First-principles data

zirconium carbosulfide MAX phase (P6<sub>3</sub>/mmc, #194) / DFT (r2SCAN) / volume 15.5 Å³/atom; vs measured: volume 15.12 Å³/atom (diffraction)
Be<sub>6</sub>F<sub>17</sub>K<sub>3</sub>Li<sub>2</sub> (R3, #146) / r2SCAN+rVV10 / energy of formation -3.40 eV/atom